DFT results

Formula & Space group & System & Method & Remark & Result & expt. \\
\hline
Y$_3$LiAl$_3$Ge$_2$ & P$\bar{6}$2m, #189 & - & DFT-PBEsol & - & wavenumber of the lowest-lying optical phonon at the Brillouin zone centre (negative if imaginary) 129.9 cm-1; phonon-limited in-plane resistivity ρ$_{ab}$ at 300 K 31.96 μΩ cm; e-ph resistivity at 300 K (I ∥ c) 38.35 μΩ cm; electron-phonon interaction constant lambda 0.323; electron mean free path at 300 K 7.138 nm & - \\
V$_2$In & I4/mmm, #139 & (001) in-plane biaxial strain of -3% & DFT (r2SCAN) & - & wavenumber of the lowest-lying optical phonon at the Brillouin zone centre (negative if imaginary) 166.8 cm-1 & - \\
ordered In$_{0.75}$Ga$_{0.25}$P$_{0.75}$As$_{0.25}$ & Pm, #6 & at a pressure of 4 GPa & DFT (LDA) & - & V/N 23 Å^3/atom & - \\
SnNb$_2$GaSb$_2$ & P$\bar{4}$m2, #115 & - & DFT (r2SCAN) & - & crystallographic density D$_x$ 8.376 g/cc; average nearest-neighbor distance ⟨d$_{NN}$⟩ 2.830 angstrom; a 3.808 angstrom; lattice parameter c 8.445 angstrom; average distance from the Sn site to its 8 nearest neighbors 2.793 angstrom & - \\
ZrTiCo2Si2 & Imma & - & hybrid DFT (HSE06) & - & V/N 14 Å^3/atom & - \\
ordered Hf$_{0.2}$Zr$_{0.8}$ & Immm, #71 & (010) in-plane biaxial strain of -2% & DFT (r2SCAN) & - & V/N 22 Å^3/atom & - \\
Pd$_4$AuSn & C2/m, #12 & uniaxial [001] strain of +1.5%, laterally clamped & DFT-PBEsol & without LO-TO splitting & highest-frequency Γ mode without LO–TO splitting 199 cm-1 & - \\
fluorite ceric oxide & - & (110) in-plane biaxial strain of -3% & DFT (r2SCAN) & without LO-TO splitting & highest-frequency Γ mode without LO–TO splitting 490 cm-1 & unstrained CeO2 (cubic fluorite, Fm-3m): highest zone-centre phonon = 464 cm⁻¹ (ceramic, 300 K, Raman scattering) \\